Computed values

| Formula | Space group | Case | Theory | Remark | Result | lab value |
|---|---|---|---|---|---|---|
| Lu4S | R-3m, No. 166 | constrained to the Sc4S lattice | PBEsol | - | lowest optical phonon frequency at Γ (imaginary shown as negative) 47.12 cm⁻¹ | - |
| AgCuSr2F8 | Fmmm, No. 69 | - | HSEsol | - | computed bandgap 2.75 eV | - |
| ScSbO4 | I41/a, No. 88 | - | r²SCAN | - | CBM effective mass 0.46 m_0 | - |
| 3R-molybdenum diselenide | R3m, No. 160 | uniaxial strain ∥ [11-20]: -2% | GFN1-xTB (tight binding) | doubtful: it relaxed to a cell whose proportions differ from the given one's by over 8% | lowest optical phonon frequency at Γ (imaginary shown as negative) 130.6 cm⁻¹ | - |
| Nb2C | P-3m1 | +0.8% biaxial strain in the (10-10) plane | MS-B86bl | - | computed bandgap 0.00 eV | unstrained NbC0.5 (alloy, orthorhombic): band gap 0 eV (a metal, no gap) |
| Cr2CaAs2 | P-3m1, No. 164 | - | LDA | not the ground state; doubtful: it relaxed to a cell whose proportions differ from the given one's by over 8% | density of electronic states g(E) within roughly 0.2 eV on either side of the Fermi level 0.816 states/eV per atom; spin polarization near EF 50.47 %; largest on-site spin moment 0.515 μ_B | - |
| AlGaAu3Sb5 | R3m, No. 160 | - | PET-OMAD-S (machine-learned potential) | - | isotropic shear modulus μ (Hill approximation) 7.09 GPa; E_VRH 20.42 GPa; elastic constant C11 70.51 GPa; elastic constant C12 43.21 GPa; elastic constant C13 56.23 GPa; elastic constant C33 75.61 GPa | - |
| InSbS3 | Cmc21, No. 36 | ε = +2.4% along [010], all other strain components zero | PET-OMat-S+D3(BJ) (machine-learned potential) | - | E_strain 1.623 meV atom⁻¹; σ_uniaxial (tensile > 0) 0.833 GPa | - |
| Al4AsSbBi2 | P2/m, No. 10 | at 2 GPa | HSEsol | - | computed bandgap 0.00 eV | - |
| Ti4CrC4 | I4/m | - | r²SCAN | - | lowest optical phonon frequency at Γ (imaginary shown as negative) 198.6 cm⁻¹ | - |
| AlGa5P4As2 | P3m1, No. 156 | - | PET-OMat-S (machine-learned potential) | - | average volume per atom 22.2 Å³ per atom | - |
| Heusler Ru2MnGa | Fm-3m | - | r2SCAN+rVV10 | not the ground state | density of electronic states g(E) within roughly 0.2 eV on either side of the Fermi level 0.424 states/eV per atom; average Fermi velocity 3.735 10⁵ m/s; spin polarization near EF 70.31 %; largest on-site spin moment 3.013 μ_B | - |
| BaMg3O4 | Pm-3m | - | mTASK | - | CBM effective mass 0.34 m_0 | - |
| NbGaSr2O6 | I4/m, No. 87 | - | DD-RSH-CAM+SOC | - | computed smallest valence-to-conduction band gap at the same k-point 6.309 eV | band gap 3.8 eV (powder, diffuse reflectance) |
| Cd7S2Se3Te2 | R3m | - | PBEsol | - | lowest optical phonon frequency at Γ (imaginary shown as negative) 17.48 cm⁻¹; average κL at room temperature 3.545 W/m·K; phonon thermal conductivity perpendicular to the c-axis at room temperature 3.743 W/m·K; κph ∥ c at room temperature 3.147 W/m·K; orientation-averaged phonon thermal conductivity at room temperature for isotopically pure material 3.598 W/m·K | - |
| Pt3MgS8 | R-3m, No. 166 | - | rVV10 | without LO-TO splitting | highest-frequency Γ mode without LO–TO splitting 327 cm⁻¹ | - |